DFT results

| compound | symmetry | system | functional | remark | result | measured |
|---|---|---|---|---|---|---|
| rhenium molybdenum oxide (Re<sub>3</sub>MoO<sub>12</sub>) | P4/mmm, #123 | - | DFT (PBE) | - | formation energy from the elements -1.77 eV atom⁻¹ | - |
| MnSbO3 | C2/c | spins alternating (100) planes | PBEsol+U | - | maximum local spin moment 3.817 μ_B | - |
| ZrPtS2Se2 | C2/m | - | PBE+D3(BJ) | - | formation energy from the elements -0.88 eV atom⁻¹ | - |
| Co3Mn | Pm-3m | +0.5% biaxial strain in the (001) plane | DFT (PBEsol) | doubtful | electronic density of states near the Fermi level (within about 0.2 eV) 1.938 states/eV per atom; avg. Fermi velocity v<sub>F</sub> 2.158 10⁵ m/s; strain energy per atom 0.675 meV/atom; average in-plane normal stress (+ tensile, − compressive) 2.338 GPa | - |
| BPTe<sub>4</sub> | I222, #23 | - | r2SCAN+D3(BJ) | doubtful: it includes the strain energy of another functional's geometry | formation energy from the elements 0.28 eV atom⁻¹ | - |
| Ca3Ag3AsP2 | P3 | - | rVV10 | doubtful: it includes the strain energy of another functional's geometry | energy relative to the P-62m ordering with 67% unlike pairs 3.247 meV/atom | - |
| Ta<sub>3</sub>Co<sub>3</sub>Ge<sub>2</sub>Si | P-6, #174 | - | DFT (r2SCAN) | - | cell volume per atom 13.6 A^3/atom | - |
| Ti2TaNbO8 | Pm | - | DFT (PBE) | doubtful | electronic density of states near the Fermi level (within about 0.4 eV) 0.458 states/eV per atom | - |
| MgAg<sub>2</sub>In intermetallic | Fm-3m, #225 | - | DFT (PBE) | - | electronic density of states near the Fermi level (within about 0.2 eV) 0.208 states/eV per atom; avg. Fermi velocity v<sub>F</sub> 14.02 10⁵ m/s | - |
| lead hafnium oxide (PbHfO<sub>3</sub>) | P4mm, #99 | -0.8% axial strain in the [001] direction | DFT (PBEsol) | - | strain energy per atom 0.510 meV/atom; uniaxial tensile stress (negative in compression) -1.504 GPa | - |
| barium zirconium niobium oxide (Ba<sub>2</sub>ZrNbO<sub>6</sub>) | P4/mmm, #123 | +1% axial strain in the [100] direction | DFT (PBE) | - | cell volume per atom 14.6 A^3/atom | - |
| Nb3Mo5N8 | Cm | +1.6% uniaxial strain along [100] | PET-MAD-S 1.6 (machine-learned potential) | - | cell volume per atom 10.5 A^3/atom | - |
| BaSi | Cmcm | at 1 GPa | DFT (r2SCAN) | - | calculated energy band gap 0.00 eV | - |
| zinc tungsten oxide (ZnWO<sub>4</sub>) | P2/c, #13 | (001)-plane biaxial strain: -0.5% | DFT (PBE) | doubtful | orientationally averaged effective hole mass (harmonic average) 1.691 m_e | - |
| Si<sub>3</sub>CGe<sub>2</sub> | Imm2, #44 | -1% axial strain in the [010] direction | PW91 | - | electronic density of states near the Fermi level (within about 0.2 eV) 0.081 states/eV per atom | - |
| potassium nickel oxide (K<sub>2</sub>NiO<sub>2</sub>) | I4/mmm, #139 | - | DFT (PBEsol) | - | ρ 2.892 g cm⁻³; average nearest-neighbor distance 2.093 Å; a 3.918 Å; c-axis lattice parameter 12.63 Å; ⟨d⟩ from the K site to its 5 NNs 2.766 Å | a = 3.953, c = 12.838 Å (diffraction) |
| ordered Sn<sub>0.125</sub>Si<sub>0.375</sub>Ge<sub>0.5</sub> | P-43m, #215 | (001)-plane biaxial strain: +2% | MACE-MPA-0 (machine-learned potential) | - | strain energy per atom 5.393 meV/atom; average in-plane normal stress (+ tensile, − compressive) 1.795 GPa | - |
| vanadium niobium oxide (VNbO<sub>4</sub>) | Cmmm, #65 | (010)-plane biaxial strain: +1% | DFT (PBEsol) | - | magnetization M 0.31 μB/atom | - |
| MoGa<sub>7</sub> intermetallic | Fm-3m, #225 | - | DFT (PBEsol) | - | cell volume per atom 16.0 A^3/atom | - |
| ordered Al<sub>0.5</sub>Ga<sub>0.5</sub>N | P3m1, #156 | - | DFT (PBE) | - | ε(0) 9.7 | - |
| RuCoNi intermetallic | P3m1, #156 | (0001)-plane biaxial strain: +2% | DFT (PBEsol) | - | relative change in the (0001) interplanar spacing -1.119 % | - |
| lead tin titanium oxide (Pb<sub>2</sub>SnTiO<sub>6</sub>) | R3m, #160 | - | DFT (PBEsol) | - | effective mass of electrons 0.85 m_e | - |
| NaTl-type LiCd | Fd-3m, #227 | - | DFT (PBE) | without LO-TO splitting | maximum zone-center phonon frequency (no LO-TO splitting) 335 cm-1 | - |
| Al<sub>3</sub>BN<sub>4</sub> | P-43m, #215 | (001)-plane biaxial strain: +1.2% | HSE06@PBE | - | calculated lowest direct bandgap 4.509 eV | - |